rVV10 predicts that hcp Tb (P63/mmc) has an elastic tensor component C$_{33}$ of 85.7 GPa, an elastic tensor component C$_{44}$ of 22.1 GPa and an elastic tensor component C$_{66}$ of 24.3 GPa. When it is measured, the C33 is 72.25 GPa (α, hcp, single crystal, 300 K, adiabatic) and the C44 is 21.6 GPa (295 K, measured values compiled by Hearmon).